First-principles data

At the PBEsol level, AuAlSe2 (P2/c) shows a formation energy from the elements of -0.48 eV atom⁻¹.
According to MACE-MPA-0 (machine-learned potential), strontium orthoplumbate (Sr2PbO4) (Pbam) has an average volume per atom of 16.1 Å3/atom. In the lab, Sr2PbO4 (Pbam) shows a volume of 15.47 Å³/atom (diffraction).
According to PBEsol, Zn2SeS (P-4m2) (1 + 1 superlattice) (remark: doubtful: two programs disagree under PBEsol) has a κph ∥ c at room temperature of 17.02 W m-1 K-1.
At the r2SCAN level, As2O2Se (I4/mmm) shows an average volume per atom of 14.2 Å3/atom.
According to LDA, monoclinic NiTi has a N(E) within ~0.2 eV of EF of 0.761 states/eV per atom and an average electron speed at the Fermi level of 1.962 10⁵ m/s.
According to PET-OMAD-S (machine-learned potential), RbLaSeTe (R3m) has a wavenumber of the lowest-lying optical phonon at the Brillouin zone centre (negative if imaginary) of 63.50 cm^-1, an average lattice thermal conductivity at room temperature of 1.284 W m-1 K-1, a basal-plane (⊥ c) lattice thermal conductivity at room temperature of 1.370 W m-1 K-1, a κph ∥ c at room temperature of 1.111 W m-1 K-1 and an average lattice thermal conductivity of the isotopically pure crystal at room temperature of 1.290 W m-1 K-1.
At the PET-OMat-S (machine-learned potential) level, chalcopyrite CdGeP2 (I-42d) shows a formation energy from the elements of -0.11 eV atom⁻¹. In the lab, CdGeP2 (I-42d) shows a formation enthalpy of -97.2 kJ/mol, or -0.252 eV/atom.
At the HSE06 level, In4GaAl3P8 (I-4m2) (remark: doubtful: it includes the strain energy of another functional's geometry) shows a formation energy from the elements of -0.49 eV atom⁻¹.
According to PBEsol, BeZnGe2As4 (I-4) has a C13 of 49.75 GPa, a C33 of 117.0 GPa, a C44 of 58.29 GPa, a ν (Hill average) of 0.235, a longitudinal sound velocity vl (polycrystalline) of 5.088 km/s and a transverse acoustic velocity vT in polycrystalline form of 2.994 km/s.
According to PBEsol, MnSiAl (P4_2/mmc) has a C13 of 79.88 GPa, a C33 of 390.9 GPa, a C44 of 76.35 GPa, a maximum local spin moment of 1.016 μ_B, a ν (Hill average) of 0.256 and a longitudinal sound velocity vl (polycrystalline) of 7.774 km/s.
At the GLLB-SC level, MgGa2GeN4 (I-42m) shows a harmonic average of the effective mass of holes over crystal directions of 0.667 m_e.
According to rVV10, ordered In0.5Ga0.5S (R3m) ([0001] axis strained uniaxially by +0.5%) (remark: without LO-TO splitting) has a highest phonon wavenumber at q = 0 (without LO–TO splitting) of 317 cm^-1.
At the PET-OMat-S (machine-learned potential) level, ordered Mg0.5Zn0.5PbSe2 (P-42m) (lattice fixed to that of MgCd2ZnSe4) (remark: without LO-TO splitting) shows a highest phonon wavenumber at q = 0 (without LO–TO splitting) of 330 cm^-1.
At the PBEsol level, Mg4PtAu3Ga2 (C2) shows a formation energy from the elements of -0.52 eV atom⁻¹.
At the r2SCAN level, BaMgBiF (P4/nmm) shows a lattice parameter a of 4.667 Å, a lattice constant c of 9.898 Å, a density of 6.003 g/cm3, a mean distance to the closest neighbouring atom of 2.818 Å, a minimum first-shell coordination distance d_min of F of 2.688 Å and a distance from F to its farthest first-shell neighbor of 2.688 Å. In the lab, BaMgBiF (P4/nmm) shows a = 4.636, c = 9.86 Å (LaOAgS-type (1111) tetragonal, 293 K, powder XRD).
According to PBEsol, HfPt7 (Fm-3m) has an average volume per atom of 15.5 Å3/atom.